Computed values

r2SCAN run on NbCuGe(110) surface (P4/nmm, No. 129) finished: electron work function = 4.41 eV
r2SCAN+U run on SnV3O9 (P-1, No. 2) finished: elastic shear modulus = 34 GPa, E = 79 GPa
Boltzmann equation in r2SCAN+U, with Bi's mass set to 55 run on BiMnVO5 (P-1, No. 2), temperature: 300, mass of: Bi, mass: 55.0 finished: mean phonon Γ/ω at 300 K (r2SCAN+U BTE, atomic mass of one species altered) = 2.99 %, off-diagonal fraction of the phonon thermal conductivity at 300 K in an r2SCAN+U BTE calculation with the mass of one atomic species changed = 10.90 %, four-phonon scattering fraction for heat-carrying phonons at 300 K (BTE, r2SCAN+U, one element's mass changed) = 7.1 %, phonon MFP at 50% κL accumulation at 300 K from the r2SCAN+U BTE with the atomic mass of one element modified = 28.2 nm
Boltzmann equation in r2SCAN, with Zr's mass set to 24.3 run on MgZrO3 (R-3, No. 148), temperature: 300, mass of: Zr, mass: 24.3 finished: coherence fraction κC/(κP + κC) at 300 K from r2SCAN BTE calculations with one element's mass modified = 4.60 %, r2SCAN BTE 4ph share of heat-carrying phonon scattering at T = 300 K with mass substitution on one element = 5.3 %, phonon MFP at 50% κL accumulation at 300 K from the r2SCAN BTE with the atomic mass of one element modified = 36.2 nm, lattice thermal conductivity along the a axis at 300 K from the Boltzmann transport equation in r2SCAN with the atomic mass of one element changed = 11.72 W/m-K, r2SCAN lattice thermal conductivity κ_lat in the b direction at 300 K from the Boltzmann transport equation with one element's mass altered = 11.72 W/m-K, κph ∥ c (300 K, phonon BTE, DFT-r2SCAN, modified mass for one element) = 11.08 W/m-K
r2SCAN run on Sr2Pd3In (R-3m, No. 166) finished: volume per atom = 22.0 Å3/atom
r2SCAN run on wurtz-stannite Cu2CdSiSe4 finished: E_form = -0.48 eV atom⁻¹
an optimally tuned hybrid with spin-orbit coupling run on Ba3Lu4O9 (R3, No. 146) finished: calculated energy gap = 5.74 eV; vs experiment: band gap = 5.64 eV (powder, diffuse reflectance)
r2SCAN+rVV10 run on ordered CdSn0.5Si0.5As2 (I-4, No. 82) finished: phonon thermal conductivity κph in the direction where it is highest, from the Boltzmann equation with r2SCAN at 300 K = 6.15 W/m-K
r2SCAN run on Zr5Si3 (I4/mcm, No. 140) finished: volume per atom = 19.0 Å3/atom; vs experiment: Zr5Si3 (P63/mcm): volume = 18.71 Å³/atom (diffraction)
G₀W₀@r2SCAN, with spin-orbit coupling where it matters, at 300 K run on Mg2HgSe3 (Imm2, No. 44) finished: p-type DOS effective mass md* at the G₀W₀ level = 1.20 m_e
r2SCAN, from the optical spectrum run on NbRhGe (Pnma) finished: plasma frequency ωp of the free electrons = 1.63 eV
r2SCAN+rVV10 run on AuScS2 (R-3m, No. 166) finished: E_form = -1.37 eV atom⁻¹